According to r2SCAN meta-GGA, Al₄ZnY₅ (P4/mmm, #123) has a product of resistivity and electron mean free path along the least favourable axis of 47.4 ×10⁻¹⁶ Ω m².
According to r2SCAN meta-GGA, Bi₄La₂O₉ (P-3c1, #165) has an atomic volume of 16.8 Å^3/atom.
According to r²SCAN+rVV10, C₁₀H₂₂Br₂N₂ (C2/c, #15) has a principal EFG component Vzz at the N site of -2.18 ×10²¹ V/m², an EFG asymmetry parameter η at the N site of 0.99, an absolute value of the nuclear quadrupole coupling constant of nitrogen of 1.08 MHz, a frequency of the uppermost N NQR line of 1.07 MHz, a principal EFG component Vzz at the Br site of 9.61 ×10²¹ V/m² and an EFG asymmetry parameter η at the Br site of 0.20.
According to r2SCAN meta-GGA, Ga₂Mg₁₃ (P-1, #2) has a Ga-4s N(EF) per eV per Ga atom of 0.059 and a Ga-4p N(EF) per eV per Ga atom of 0.51.
According to r²SCAN+rVV10, RhAgTe₄ (P2/m, #10) has an average volume of silver atoms by Bader partitioning of 20.4 Å^3, an average volume of rhodium atoms by Bader partitioning of 17.9 Å^3 and an average volume of tellurium atoms by Bader partitioning of 29.7 Å^3.
At the r2SCAN meta-GGA level, HgAu₄P₁₀ (R3m, #160) shows a Re(ε) at 633 nm of 12 and an absorptive part ε2 of the complex permittivity for 633 nm light of 8.1.
According to r2SCAN meta-GGA, Gd3ZnO (Pm-3m) has an unscreened intraband plasma energy of 2.69 eV, an energy of the lowest-lying plasmon of 8.86 eV, a −ε1/ε2 at 633 nm of 0.06, a fraction of incident sunlight absorbed by an opaque specimen of 47 %, a daylight transmittance of a 10 nm film of 31 % and an interband ε2 averaged over 800–2500 nm of 28.
At the HSE06 hybrid DFT level, AgNaRbH₃ (P2₁/m, #11) shows a calculated electronic band gap of 3.42 eV.
According to r2SCAN meta-GGA, Sc5Zr5Ga6 (Amm2) has an average volume of scandium atoms by Bader partitioning of 12.1 Å^3, an average volume of zirconium atoms by Bader partitioning of 19.7 Å^3 and an average volume of gallium atoms by Bader partitioning of 28.0 Å^3.
According to r²SCAN+U, WNi₂ZnO₆ (R3, #146) has a Neel temperature of 36 K, a molecular-field ordering temperature of 63 K, a θCW of -67 K, a magnon bandwidth of 18 meV, a maximum magnon propagation speed of 4.5 km/s and a velocity of the slowest spin waves of 2.4 km/s.
According to r2SCAN meta-GGA, Hg₂Mg (I4/mmm, #139) has an atomic volume of 21.7 Å^3/atom. Experiment gives Hg2Mg (I4/mmm) a volume of 21.60 Å³/atom (diffraction).
According to r2SCAN meta-GGA, AgAsSe (P2₁, #4) has an optical absorption per unit volume of a small spherical particle in water between 400 and 700 nm of 6.8 μm²/μm³ and an optical absorption per unit volume of a small spherical particle in water between 700 and 1350 nm of 1.9 μm²/μm³.